Pb(AsF6)F (P-1): calculated and measured properties

### Volume
| source | value | notes |
|---|---|---|
| expt. | 13.17 Å³/atom | diffraction |
| r2SCAN+rVV10 | 12.69 Å³/atom | calculated |
| r²SCAN | 13.2 Å³/atom | calculated |